Computed values

Crystal	Space group	Method	Formation energy [eV per atom]	measured
orthorhombic Ba2YCu3O7	-	DFT-LDA	-2.15	formation enthalpy = -2660 kJ/mol, or -2.12 eV/atom (solution calorimetry)
Ba5Nb4O15	P-3m1, trigonal	GGA-PBE	-2.93	-
rhombohedral Ni3S2	-	vdW-DF-cx	-0.43	formation enthalpy = -202.92 kJ/mol (heazlewoodite, 298.15 K)
T′-Nd2CuO4	I4/mmm, tetragonal	SCAN	-2.87	-